First-principles data

crystal  space group  system  method  remark  result  measured
Sr2MnO2Cl2  No. 139  uniaxial strain ε = -0.8% along [001]  GGA-PBEsol  -  minimum optical phonon frequency ω_min at the Γ point (imaginary modes negative) 86.65 cm⁻¹  -
Ca3Cu2O5  No. 71  -  MACE-MPA-0 (machine-learned potential)  -  Voigt–Reuss–Hill shear modulus 64.55 GPa; VRH-averaged elastic modulus E 163.7 GPa; ν (Hill average) 0.268; longitudinal wave speed c_L in a polycrystal 6.864 km s⁻¹; S-wave velocity of the polycrystalline material 3.864 km s⁻¹; θ_D from the mean sound velocity 550.4 K  -
Hf2Nb2Ga  I4/mmm  -  OFR2  -  N(E) within ~0.2 eV of E_F 0.885 states/eV per atom  -
BaCaY4O8  No. 216  -  r2SCAN+D3(BJ)  -  electron band mass 0.47 m_0  -
VFeF6  No. 148  biaxial ε_∥ = -2%, (0001) plane  HSE  -  cell volume per atom 13.0 Å³/atom  -
CsRbNaAlH6  No. 216  biaxial ε_∥ = +1%, (001) plane  AM05  -  theoretical minimum direct energy gap 2.415 eV  -
RbMgH2F  P4/mmm  -  PET-MAD-S 1.6 (machine-learned potential)  -  ΔH_f -1.38 eV/atom  -
wurtzite BeO  -  -  HSE  -  theoretical VBM–CBM gap 9.64 eV  band gap = 10.6 eV (wurtzite)
AlNbO4  No. 119  biaxial ε_∥ = -2%, (001) plane  GGA-PBEsol  -  cell volume per atom 11.2 Å³/atom  -
BaSr2HfSn2O9  No. 156  -  DD-RSH-CAM  -  theoretical minimum direct energy gap 6.372 eV  -
BaSrCdAs2  Cmc21  -3% biaxial strain in the (001) plane  r²SCAN  without LO-TO splitting  highest optical phonon frequency at Γ 192 cm⁻¹  -
InMnGaF6  P312  +3% biaxial strain in the (0001) plane  PBEsol0  -  largest on-site spin moment 4.479 μB; energy relative to the unstrained structure 8.845 meV atom⁻¹; mean in-plane stress σ_∥ (positive = tensile) 2.911 GPa  -